1. MgRuCo₂C in P4/mmm, no. 123, (001) plane strained biaxially by +3%, remaining dimensions unchanged: PBEsol calculated band-gap energy 0.00 eV
2. ZrS₅ in Cmcm, no. 63: rev-vdW-DF2 V/N 22.1 Å³ per atom
3. PbGe₃ in P4̄m2, no. 115, biaxial ε_∥ = +0.5%, (110) plane: PBEsol density of states within about 0.2 eV of the Fermi energy 0.123 states/eV per atom, ΔE vs. the undeformed cell 0.321 meV atom⁻¹, mean in-plane stress σ_∥ (positive = tensile) 0.391 GPa
4. LiCdInSe3 in Cm, +3% biaxial strain in the (010) plane: r2SCAN calculated band-gap energy 1.38 eV
5. SeO2 in Pmc21, +1.5% biaxial strain in the (100) plane, other dimensions held: PBE0 strong-absorption onset (α = 10 μm⁻¹) 6.309 eV, spectral reflectance at 589 nm 10.25 %, refractive index at 589 nm 1.942, extinction coefficient at 589 nm 0.000, refractive index at 193 nm 3.149, extinction coefficient at 193 nm 0.360; vs experimental value: unstrained SeO2 (P42/mbc): refractive index = 1.76 (at 589 nm)
6. C₂As₂F₁₂N₂Te₄ in P2₁/c, no. 14, at a pressure of 4 GPa: r2SCAN+D3(BJ) (remark: doubtful) directionally averaged hole effective mass (harmonic mean) 1.935 m₀
7. BaTiS₄ in C2/c, no. 15, biaxial ε_∥ = -2%, (100) plane: r2SCAN (remark: doubtful) CBM effective mass 2.41 m₀
8. Mg3La3NiPd2 in P-62m, +2% biaxial strain in the (10-10) plane, other dimensions held: HSE06 density of states within about 0.2 eV of the Fermi energy 0.630 states/eV per atom, ΔE vs. the undeformed cell 7.434 meV atom⁻¹, mean in-plane stress σ_∥ (positive = tensile) 2.369 GPa
9. SrGaSiH in P3m1, no. 156, (101̄0) plane strained biaxially by +2.4%, remaining dimensions unchanged: SOGGA (remark: doubtful: the differences between the cells may be largely numerical noise or rounding; without LO-TO splitting) maximum zone-center phonon frequency (no LO-TO splitting) 1083 cm^-1
10. Ti₂SSe₃ in P2₁/m, no. 11: rVV10 VRH shear modulus G 15.86 GPa, Hill-averaged Young's modulus 42.18 GPa, ω_max(Γ) of the simulation cell 348.0 cm^-1, ΔE vs. Pmm2 order -6.758 meV atom⁻¹, Poisson's ratio ν_H in the Hill approximation 0.330
11. MoReTe₄ in P6̄m2, no. 187: HSE06 calculated band-gap energy 0.00 eV
12. SnTaMoS₆ in P3m1, no. 156, at a pressure of 4.5 GPa: M06-SX calculated band-gap energy 0.00 eV
13. C6H11NO2 in Pna21, at 6 GPa: HSE06+D3 calculated smallest direct gap 6.392 eV
14. SrAuIn in Pnma, no. 62, biaxial ε_∥ = +0.75%, (001) plane: r2SCAN unit-cell parameter a 7.784 Å, lattice parameter b 4.847 Å, c 8.411 Å, ρ 8.360 g/cm³, mean NN distance 2.989 Å, shortest Sr–X distance (X in the first shell) 3.232 Å
15. Zr₄Ti₂BSb₂ in Amm2, no. 38, biaxial ε_∥ = +1%, (100) plane: PBEsol V/N 18.9 Å³ per atom
16. GdScCu₄ in Pnnm, no. 58: HSE06 (remark: doubtful: it includes the strain energy of another functional's geometry) formation energy from the elements -0.16 eV/atom
17. LaSeF (lanthanum fluoride selenide) in P6₃/mmc, no. 194, biaxial ε_∥ = +1%, (0001) plane: PBEsol lowest zone-center optical phonon frequency (negative if imaginary) 78.87 cm^-1, average ε_∞ 6.522, n_avg (long-wavelength limit, mean over directions) 2.554
18. Pt3FeNi4 in Pmm2: PBEsol lowest zone-center optical phonon frequency (negative if imaginary) 52.20 cm^-1
19. Cu₂CdSnS₂Se₂ in Amm2, no. 38: evGW0@r2SCAN calculated band-gap energy 0.32 eV
20. Cd₃HfSe₂Br₆ in P2₁/c, no. 14: PBEsol V/N 30.3 Å³ per atom
21. ScYSe₃ in P2₁/m, no. 11: PBEsol lowest zone-center optical phonon frequency (negative if imaginary) 42.79 cm^-1
22. Na2LiCoH6 in Fm-3m: LDA (VWN) CBM effective mass 0.85 m₀
23. TiCoAl in P6̄2m, no. 189: WC net magnetic moment μ 0.02 μB per atom
24. Ga₂Ti₂O₇ in C2/m, no. 12: SCAN+rVV10 CBM effective mass 1.34 m₀
25. K₅AuAs₂ in R3̄m, no. 166: PBEsol VRH shear modulus G 8.14 GPa, Hill-averaged Young's modulus 21.50 GPa, elastic modulus C11 35.89 GPa, elastic modulus C12 17.37 GPa, elastic modulus C13 5.74 GPa
26. YHf₄Mn₅ in P4/mmm, no. 123: PBEsol net magnetic moment μ 0.49 μB per atom
27. Ru₂Al₃ in I4/mmm, no. 139: rSCAN (remark: doubtful: it includes the strain energy of another functional's geometry) formation energy from the elements -0.77 eV/atom
28. L10 NiPt in P4/mmm, -1.2% biaxial strain in the (100) plane: WC net magnetic moment μ 0.42 μB per atom; vs experimental value: unstrained Ni0.5Pt0.5 (alloy, Fm-3m): saturation moment per atom = 0.22 μB (average moment per atom)
29. YRh₂B₂C in I4/mmm, no. 139, at a pressure of 20 GPa: r2SCAN unit-cell parameter a 3.672 Å, c 10.07 Å, ρ 8.032 g/cm³, mean NN distance 1.870 Å, shortest Rh–X distance (X in the first shell) 2.117 Å, maximum first-shell Rh–neighbour separation r_max 2.117 Å
30. Cu₉In₂Ge in I4/mmm, no. 139, 56% unlike-species pairs, I4/mmm ordering: PET-OMat-S (machine-learned potential) ΔE vs. P4/mmm order 4.853 meV atom⁻¹
31. Sc₆ZrTi in Pmm2, no. 25: r2SCAN ρ 3.590 g/cm³, mean NN distance 3.169 Å, unit-cell parameter a 5.171 Å, lattice parameter b 6.472 Å, c 5.650 Å, average Ti-site bond length (12 nearest neighbors) 3.209 Å
32. NbAu₇ in Fm3̄m, no. 225: SCAN+rVV10 (remark: doubtful: a missing or small moment may come from starting with too little spin, or none) density of states within about 0.2 eV of the Fermi energy 1.006 states/eV per atom